Computed values

| crystal | symmetry | case | theory | remark | result | measured |
|---|---|---|---|---|---|---|
| NaB2NbO6 | R-3, No. 148 | - | HSE06 | - | calculated energy band gap 4.9 eV | - |
| AlAgTe2 | P-4m2, No. 115 | - | AM05 | - | calculated energy band gap 0.6 eV | AlAgTe2 (chalcopyrite, I-42d): band gap = 2.35 eV |
| Ag2ScLaF8 | I4/mmm, No. 139 | - | PBEsol | - | effective mass of electrons 0.58 mₑ | - |
| Ge | - | at a pressure of 1 GPa | PET-OMAD-S (machine-learned potential) | - | volume 22 A^3/atom | Ge (Fd-3m) at ambient pressure: volume = 22.63 Å³/atom (298 K, diffraction) |
| AlIn3P2As2 | Amm2, No. 38 | under uniaxial strain of +1.5% in the [001] direction | optPBE-vdW | - | lowest q = 0 optical phonon frequency ν_opt (minus sign if imaginary) 44.86 1/cm | - |
| InBa3O | Pm-3m, No. 221 | +2% equibiaxial strain in (001) | rSCAN | - | N(E) within ~0.2 eV of E_F 0.920 states/eV per atom | - |
| GaAg2SrSi | C2, No. 5 | - | optPBE-vdW | - | volume 22 A^3/atom | - |
| LiH2N | P-421m, No. 113 | - | HSE06+D3(BJ) | - | calculated direct gap E_g,dir 5.507 eV | - |
| InK2Br5 | C2, No. 5 | - | LDA | - | hole effective mass (harmonic mean over directions) 3.009 mₑ | - |
| InRh2Y2 | Immm, No. 71 | - | optB86b-vdW | doubtful: it includes the strain energy of another functional's geometry | E_form -0.8 eV/atom | - |
| Be2Cd2STe3 | Pmm2 | - | HISS | without LO-TO splitting | ω_max(Γ) 510 1/cm | - |
| NbTaHfC3 | P3m1, No. 156 | - | rev-vdW-DF2 | - | N(E) within ~0.2 eV of E_F 0.289 states/eV per atom | - |
| Sn4AgIr | P4/mmm, No. 123 | - | LDA | - | N(E) within ~0.4 eV of E_F 0.449 states/eV per atom | - |
| Pt5Ru | Cmmm, No. 65 | - | r2SCAN+rVV10 | - | volume 15 A^3/atom | - |
| Cd3HgTl4Cl4 | I-42m | +1.2% biaxial strain in the (001) plane | r2SCAN | - | volume 30 A^3/atom | - |
| Ag2GeS2Te | Cmc21, No. 36 | - | evGW0@r2SCAN | - | calculated energy band gap 1.4 eV | - |
| MgSn2P2 | Cmc21 | - | LDA | doubtful: it includes the strain energy of another functional's geometry | E_form -0.2 eV/atom | - |
| hexagonal La2O3 | - | +5.4% [1-100]/[0001] shear strain | r2SCAN | - | strain energy 9.797 meV per atom; shearing stress 3.550 GPa | - |
| VMo2HfC4 | P4/mmm, No. 123 | - | HISS | - | calculated energy band gap 0.0 eV | - |
| Mg2CaAs2 | P-3m1, No. 164 | lattice parameters set to CaMg2P2 values | r2SCAN | - | calculated direct gap E_g,dir 2.763 eV | - |
| PbSnSeTe | Amm2 | +1% biaxial strain in the (010) plane | LDA | - | strain energy 1.118 meV per atom; mean in-plane stress (negative in compression) 0.642 GPa | - |
| ordered In0.2Ga0.8As | I-4, No. 82 | - | r2SCAN | - | volume 24 A^3/atom | - |
| Ni4BC | P4/mmm, No. 123 | - | OFR2 | - | volume 9 A^3/atom | - |
| SnSi2O6 | Ima2, No. 46 | - | PBEsol | - | calculated energy band gap 3.3 eV | - |